Computed values

Q: What does GGA-PBEsol give for Al2B2AsP2Sb (P1, #1)?
A: The cell volume per atom is 17.7 Å^3/atom.

Q: What does MACE-MPA-0 (machine-learned potential) give for In3P2Sb (I-4m2, #119)?
A: The cell volume per atom is 29.6 Å^3/atom.

Q: What does PET-OMat-S (machine-learned potential) give for Zn17Y2 (R-3m, #166)?
A: The cell volume per atom is 16.1 Å^3/atom.
As measured, it has a volume of 16.07 Å³/atom (diffraction).

Task: estimate the PET-MAD-S 1.6+D3(BJ) (machine-learned potential) result for In2TeS (Pmn21).
Answer: cell volume per atom 27.8 Å^3/atom

Q: What does GGA-PBE give for Ti4TaMo2Al9 (Pmmm)?
A: The cell volume per atom is 15.9 Å^3/atom.

Task: estimate the LDA result for zinc-blende SiGe (F-43m, #216).
Answer: cell volume per atom 20.6 Å^3/atom

Task: estimate the SevenNet-l3i5 (machine-learned potential) result for In2Si2O7 (C2/m).
Answer: cell volume per atom 12.4 Å^3/atom
Experimentally, In2Si2O7 (C2/m) has a volume of 11.89 Å³/atom (300 K, diffraction).

Q: What does GGA-PBE give for CrAu4 (I4/m)?
A: The cell volume per atom is 17.6 Å^3/atom.

Q: What does r²SCAN give for NiPtSi2 (Pmc21, #26)?
A: The cell volume per atom is 13.5 Å^3/atom.

Q: What does MACE-MPA-0 (machine-learned potential) give for La2YLuO6 (Cm)?
A: The cell volume per atom is 15.1 Å^3/atom.

Q: What does GFN1-xTB (tight binding) give for W2MoNbSe8 (Pmm2, #25)?
A: The cell volume per atom is 18.7 Å^3/atom.

Task: estimate the GGA-PBEsol result for TlCl (Fm-3m, #225).
Answer: cell volume per atom 31.2 Å^3/atom
Experiment gives TlCl (Pm-3m) a volume of 29.68 Å³/atom (diffraction).

Q: What does r²SCAN give for V2MgO6 (C2/m, #12)?
A: The cell volume per atom is 11.2 Å^3/atom.
When it is measured, the volume is 11.28 Å³/atom (diffraction).

Q: What does LDA give for CuPt-ordered GaInSb2?
A: The cell volume per atom is 30.7 Å^3/atom.

Q: What does MACE-MPA-0+D3(BJ) (machine-learned potential) give for InAl7N8 (P3m1, #156)?
A: The cell volume per atom is 11.0 Å^3/atom.

Q: What does GGA-PBEsol give for MnTiSi2 (Pmn21, #31)?
A: The cell volume per atom is 12.8 Å^3/atom.